DFT results

Within r2SCAN, TaNb5S6 (P-31m) (+2% biaxial strain in the (0001) plane) is found to have a lattice constant a of 5.810 angstrom, a c-axis lattice parameter of 6.542 angstrom, a density ρ of 7.276 g/cm³, an average nearest-neighbor distance of 2.529 angstrom, a min. Nb–1NN distance of 2.532 angstrom and a d_max from Nb to its first coordination shell of 2.543 angstrom. Within AM05, GePtO4 (P2/m) (remark: without LO-TO splitting) is found to have a highest optical phonon frequency at Γ of 763 cm^-1. Within PBEsol+SOC, B4PAsSb2 (Pmm2) (under an applied pressure of 3 GPa) (remark: doubtful: the gap is so narrow that the bands may be crossed or inverted) is found to have a calculated band gap of 0.1 eV. IrGe (Pnma) was studied in PBEsol, where its formation energy equals -0.3 eV per atom. Experimentally, it has a formation enthalpy of -66.21 kJ/mol (direct synthesis calorimetry). Within PET-OMat-S (machine-learned potential), Ga7NAs6 (R3m) is found to have a volume per atom of 22 Å^3/atom. Within rev-vdW-DF2, barium metaniobate (BaNb2O6) (P4/mmm) (remark: doubtful) is found to have a conduction-band effective mass of 0.41 m₀. VPd2Zn (P4/mmm) was studied in PBEsol, where its minimum optical phonon frequency ω_min at the Γ point (imaginary modes negative) equals 110.0 cm^-1. Hg2Zn3S5 (R3m) (+2% uniaxial strain along [11-20]) was studied in r2SCAN, where its minimum optical phonon frequency ω_min at the Γ point (imaginary modes negative) equals 21.76 cm^-1. Within PBEsol, CsKSbF6 (P3m1) (using the CsKBiF6 cell parameters) is found to have a calculated band gap of 0.0 eV. Within HSE06, Cd2AsI (I-42d) (under an applied pressure of 2 GPa) is found to have a lattice constant a of 6.366 angstrom, a c-axis lattice parameter of 12.83 angstrom, a density ρ of 5.450 g/cm³, an average nearest-neighbor distance of 2.662 angstrom, a min. I–1NN distance of 3.037 angstrom and a d_max from I to its first coordination shell of 3.037 angstrom. Within OFR2, CuAu-type NbIr (-0.5% strain applied along the [100] axis) is found to have a volume per atom of 16 Å^3/atom. As measured, unstrained NbIr (P4/mmm) has a volume of 15.66 Å³/atom (diffraction). K2Mg2AsP (P21/m) (superlattice with a 2 + 2 repeat) was studied in r2SCAN, where its mean P–neighbor distance (4 nearest neighbors) equals 2.630 angstrom and its mean As–neighbor distance (4 nearest neighbors) equals 2.703 angstrom. Within r2SCAN, Sc3PtGa5 (P-62m) is found to have a volume per atom of 17 Å^3/atom. Within LDA, BAlPSb (R3m) is found to have a reciprocal of the direction-averaged inverse hole effective mass of 0.261 m₀, a Voigt–Reuss–Hill shear modulus of 63.45 GPa, a polycrystalline Young's modulus (Hill) of 155.2 GPa, an elastic constant C11 of 188.6 GPa and an elastic constant C12 of 46.47 GPa. Within PET-OMat-S+D3(BJ) (machine-learned potential), SrMgAsI (R-3m) is found to have a B_0 of 26 GPa. B2 iron monosilicide (biaxially strained by -2% in the (110) plane) was studied in PBEsol, where its volume per atom equals 10 Å^3/atom.